Calculated properties

[DFT-LDA] 1T-hafnium diselenide: calculated bandgap energy = 0.2 eV; vs experiment: band gap 1.13 eV (1T octahedral layered)
[rev-vdW-DF2] Pb4SSe3 (Pmm2): G_VRH = 27.82 GPa, Hill-averaged Young's modulus = 70.21 GPa, Poisson's ratio (Voigt–Reuss–Hill average) = 0.262
[MACE-MPA-0 (machine-learned potential)] tetragonal Li2O6SbTa (P4/m): incompressibility = 147 GPa
[r²SCAN] γ-MoC (P-6m2) (remark: doubtful: it includes the strain energy of another functional's geometry): formation energy per atom = -0.2 eV atom⁻¹; vs experiment: formation enthalpy -8.4 kJ/mol (simple hexagonal, 298 K)
[rSCAN] cubic AuY (Pm-3m), at the lattice parameters of YCu: density of states within about 0.2 eV of the Fermi energy = 0.517 states/eV per atom, average electron speed at the Fermi level = 6.947 10⁵ m/s
[MACE-MPA-0 (machine-learned potential)] rhombohedral HgO2Sc2Te2 (R3m) (remark: doubtful: it includes the strain energy of another functional's geometry): formation energy per atom = -1.3 eV atom⁻¹
[GGA-PBEsol] trigonal HgTe4Zn3 (P3m1): formation energy per atom = -0.3 eV atom⁻¹
[GGA-PBE] Mg10GeBi (C2), at 3 GPa: volume = 21 Å³ per atom